crystal, symmetry, system, method, remark, result, measured
KTP-type AsKO5Ti, -, -, r2SCAN+D3, -, volume 14.4 Å³/atom, "volume = 14.43 Å³/atom (293 K, diffraction)"
LiLuF4, I41/a, -, HSEsol, -, isotropic shear modulus 37.0 GPa; isotropic Young's modulus 98.2 GPa; isotropic Poisson's ratio 0.325; elastic constant C11 139 GPa; elastic constant C12 59.1 GPa; elastic constant C13 68.5 GPa, -
Ba2TiO4, P21/c, -, RPBE, -, calculated least direct gap 4.37 eV, -
heazlewoodite (Ni3S2), -, -, rVV10, -, lattice constant a 5.780 Å; lattice constant c 7.172 Å, "a = 5.73, c = 7.13 Å (heazlewoodite)"
cotunnite (Cl2Pb), -, -, PBE+D3, -, volume 26.2 Å³/atom, volume = 25.91 Å³/atom (diffraction)
Ba2CoWO6, Fm-3m, -, HSE06+D3, -, spin moment of Co 2.65 μB, "ordered moment = 2 μB (for Co, at 2 K, by neutron diffraction, on a powder)"
WTe2, Pmn21, -, PBE+U, -, volume 33.8 Å³/atom, -
tetragonal Cr5Ge3, "I4/mcm, no. 140", -, vdW-DF-cx, -, lattice constant a 9.224 Å; lattice constant c 4.654 Å, "a = 9.413, c = 4.78 Å (Cr5Si3 type)"
tetragonal CeK2O8P2, "I41/amd, no. 141", on the r2SCAN structure, HSE06, -, calculated band gap 3.10 eV, CeK2O8P2 (P21/c): band gap = 2.46 eV (optical absorption)
perovskite F3MnNa, -, -, B3LYP, in its own antiferromagnetic order, net magnetic moment 0.00 μB/atom, -
EuVO4, I41/amd, -, PBEsol, -, volume 13.8 Å³/atom, -
tetragonal Br5CsPb2, -, -, r²SCAN, -, formation energy -1.35 eV/atom, -
monoclinic B3Ca4O10Pr, "Cm, no. 8", -, HSE06, -, electronic permittivity 2.90, -
zinc blende BP, "F-43m, no. 216", on the r2SCAN structure, r2SCAN with independent particles and HSE06's gap, -, electronic permittivity 8.02, electronic permittivity = 7.8 (300 K)
tetragonal spinel Mn3O4, -, -, PBE, -, isotropic shear modulus 41.9 GPa; isotropic Young's modulus 112 GPa; isotropic Poisson's ratio 0.341; elastic constant C11 236 GPa; elastic constant C12 85.6 GPa; elastic constant C13 85.3 GPa, -
beta-UO3, P21, -, AM05, -, volume 15.4 Å³/atom, UO3 (Pm-3m): volume = 17.82 Å³/atom (diffraction)
wulfenite (MoO4Pb), "I41/a, no. 88", -, HSEsol, -, elastic constant C33 102 GPa; elastic constant C44 27.3 GPa; elastic constant C66 41.7 GPa, "C33 = 92 GPa (wulfenite, 298 K), C44 = 26.4 GPa (wulfenite, single crystal, 298 K), C66 = 35.4 GPa (single crystal, 293 K)"
Ir, -, -, HSEsol, -, isotropic shear modulus 277 GPa; isotropic Young's modulus 683 GPa; isotropic Poisson's ratio 0.232; elastic constant C11 717 GPa; elastic constant C12 278 GPa; elastic constant C13 278 GPa, "shear modulus = 209 GPa (fcc), Young's modulus = 517 GPa (polycrystal, annealed), Poisson's ratio = 0.26 (fcc, 293 K), C11 = 580 GPa (fcc, 298 K), C12 = 242 GPa (single crystal, 300 K)"
hexagonal LaOs2, "P63/mmc, no. 194", -, "PET-MAD (a learned potential that was trained on r2SCAN), at its own relaxed structure and not DFT's", -, volume 19.0 Å³/atom, LaOs2 (Fd-3m): volume = 19.29 Å³/atom (diffraction)
perovskite F3KNi, "Pm-3m, no. 221", -, LDA, -, elastic constant C33 195 GPa; elastic constant C44 36.7 GPa; elastic constant C66 36.7 GPa, -
hexagonal Os2Sc, "P63/mmc, no. 194", -, PBE+D3, -, lattice constant a 5.175 Å; lattice constant c 8.471 Å, "a = 5.179, c = 8.484 Å (hexagonal Laves C14, MgZn2-type, 300 K, powder XRD)"
CrGe2LiO6 pyroxene, -, -, r2SCAN+rVV10, -, calculated least direct gap 3.07 eV, -
rutile O2Ti, -, -, "PET-MAD (a learned potential that was trained on r2SCAN), at its own relaxed structure and not DFT's", -, volume 10.4 Å³/atom, volume = 10.40 Å³/atom (diffraction)
AlB2-type B2Mg, "P6/mmm, no. 191", -, HSE06+D3, -, isotropic shear modulus 139 GPa; isotropic Young's modulus 325 GPa; isotropic Poisson's ratio 0.169; elastic constant C11 468 GPa; elastic constant C12 64.5 GPa; elastic constant C13 37.2 GPa, "shear modulus = 115.6 GPa (polycrystal, 295 K, resonant ultrasound spectroscopy), Young's modulus = 385 GPa (single crystal, 60 mN load, inclusion grains in sintered sample, nanoindentation), Poisson's ratio = 0.181 (ceramic, resonant ultrasound spectroscopy)"